| Formula | Space group | Case | Functional | Volume [Å3/atom] | measured |
|---|---|---|---|---|---|
| YCoSi₂ | Cmcm, #63 | - | PBEsol | 16 | - |
| sulfur dioxide | P2₁2₁2₁, #19 | pressurized to 8 GPa | PET-OMat-S+D3(BJ) (machine-learned potential) | 13 | SO2 (Aea2) at ambient pressure: volume = 18.45 Å³/atom (143 K, diffraction) |
| Hg2Zn2Se3Te | Cm | - | PET-OMAD-S (machine-learned potential) | 27 | - |
| InGaTe2S | Cm | - | r²SCAN+rVV10 | 29 | - |
| Mg₂ZnO₃ | Cc, #9 | - | PET-OMat-S (machine-learned potential) | 12 | - |
| Ba2CuZnO4 | P4/mmm | - | r²SCAN | 17 | - |
| KZn₂GaSe₄ | I4̄, #82 | - | HSE06 | 27 | - |
| AgIn₂ | P4/mmm, #123 | - | r²SCAN-L | 24 | AgIn2 (I4/mcm): volume = 22.17 Å³/atom (diffraction) |